Calculated properties

Ag2TeS3 (Cc, #9); r²SCAN; formation energy from the elements -0.09 eV/atom
GeV4S8 (F-43m, #216); r²SCAN; computed energy gap 0.14 eV; vs expt.: band gap = 0.35 eV (cubic lacunar spinel, single crystal, 300 K, infrared reflectivity)
BaAu5 (P6/mmm, #191), (21-31) face; r²SCAN; E_vac − EF 3.86 eV
LiUO3 (R3c); r²SCAN; formation energy from the elements -3.19 eV/atom; vs expt.: formation enthalpy = -1522.3 kJ/mol (298.15 K, solution calorimetry)
Mo2Fe3Si (P63/mmc, #194); the RPA on formation and cohesion (on r2SCAN's orbitals); RPA atomization energy per atom 5.17 eV/atom; compound formation energy from RPA total energies -0.201 eV/atom
MgIn2SnN4 (I-42m, #121), (112) face; r²SCAN (remark: may be polar); specific surface energy 1.64 J/m^2
CaCo4(TeO3)4Cl2 (C2/c, #15); the RPA on the spins' coupling (on r2SCAN+U's orbitals) (remark: too small to rank the orders); E_AFM − EFM (RPA) -4 meV per magnetic atom
spinel Ni2GeO4, start: r²SCAN; spin-polarised G0W0@r2SCAN (with r2SCAN+U's spin-orbit coupling added); r2SCAN+G0W0 band gap with SOC 3.65 eV; conduction band edge spin splitting (r2SCAN+G0W0 with SOC) 0.00 eV; spin-orbit-corrected offset of the lowest empty d level above EC in single-shot GW starting from r2SCAN 0.86 eV
HfCuGa (P63/mmc); r²SCAN (remark: the crystal is unstable); negative of the reaction energy (−ΔEr) with solid S 2.46 eV per S atom
Ti6Ga2N (P-3m1, #164); r²SCAN; density 5.50 g cm⁻³; energy relative to competing phases 27 meV atom⁻¹; atomisation energy per atom 5.07 eV/atom; density of states at the Fermi energy 0.41 per eV per atom
BaGa2Te4 (I422); r2SCAN+rVV10; net magnetic moment μ 0.00 μB per atom
RbInMo2O8 (P-3m1, #164); r²SCAN; atomic volume 18.8 Å3/atom; vs expt.: volume = 18.62 Å³/atom (diffraction)
Au2ZnGa2 (P-3m1), (01-11) surface; r²SCAN; E_vac − EF 4.35 eV
β-NaFeO2-type LiGaSe2; r²SCAN; net magnetic moment μ 0.00 μB per atom
NaInO (Cmcm, #63); r²SCAN; net magnetic moment μ 0.00 μB per atom
BaCeAu4Ge4 (P4/mmm); r²SCAN; computed energy gap 0.00 eV